Crystal	Space group	System	Theory	Result	observed
tetragonal Si2CGe	No. 115	-2% biaxial strain in the (001) plane	PBE	lattice parameter along the a axis 3.382 Å; c-axis lattice parameter 5.211 Å; theoretical density 3.924 g cm⁻³; average nearest-neighbor distance ⟨d_NN⟩ 2.057 Å; minimum first-shell coordination distance d_min of C 1.967 Å; maximum first-shell bond length around carbon 1.967 Å	-
In4PAs2Sb	R3m	+3% biaxial strain in the (0001) plane	PBEsol	lattice parameter along the a axis 4.474 Å; c-axis lattice parameter 41.88 Å; theoretical density 5.227 g cm⁻³; average nearest-neighbor distance ⟨d_NN⟩ 2.645 Å; minimum first-shell coordination distance d_min of In 2.560 Å; maximum first-shell bond length around indium 2.824 Å	-
tetragonal Cd2SeS	No. 115	-	PBEsol	lattice parameter along the a axis 4.215 Å; c-axis lattice parameter 5.959 Å; theoretical density 5.268 g cm⁻³; average nearest-neighbor distance ⟨d_NN⟩ 2.561 Å	-
tetragonal Pb2HfNbO6	No. 107	at 5 GPa	r2SCAN	lattice parameter along the a axis 5.759 Å; c-axis lattice parameter 8.127 Å; theoretical density 9.632 g cm⁻³; average nearest-neighbor distance ⟨d_NN⟩ 2.130 Å; avg. NN distance at the Nb site (6 neighbors) 2.008 Å	-
hexagonal Ti3AlC2	No. 194	+3% uniaxial strain along [0001]	PBEsol	lattice parameter along the a axis 3.038 Å; c-axis lattice parameter 19.06 Å; theoretical density 4.244 g cm⁻³; average nearest-neighbor distance ⟨d_NN⟩ 2.231 Å; minimum first-shell coordination distance d_min of Al 2.954 Å; maximum first-shell bond length around aluminum 3.038 Å	unstrained Ti3AlC2 (P63/mmc): a = 3.062, c = 18.544 Å (powder XRD), density = 4.21 g/cm³
orthorhombic RuCuGa4	No. 47	-	LDA	lattice parameter along the a axis 3.140 Å; lattice constant b 4.341 Å; c-axis lattice parameter 6.566 Å; theoretical density 8.229 g cm⁻³; average nearest-neighbor distance ⟨d_NN⟩ 2.522 Å; minimum first-shell coordination distance d_min of Cu 2.522 Å	-
GeSiCSn	Pmm2	at 20 GPa	PBEsol	lattice parameter along the a axis 2.997 Å; lattice constant b 3.952 Å; c-axis lattice parameter 5.148 Å; theoretical density 6.303 g cm⁻³; average nearest-neighbor distance ⟨d_NN⟩ 2.019 Å; minimum first-shell coordination distance d_min of Sn 2.143 Å	-
orthorhombic Sr2HfTiO6	No. 38	-3% biaxial strain in the (001) plane	PBE	lattice parameter along the a axis 7.761 Å; lattice constant b 5.592 Å; c-axis lattice parameter 5.958 Å; theoretical density 6.391 g cm⁻³; average nearest-neighbor distance ⟨d_NN⟩ 2.066 Å; minimum first-shell coordination distance d_min of Hf 2.012 Å	-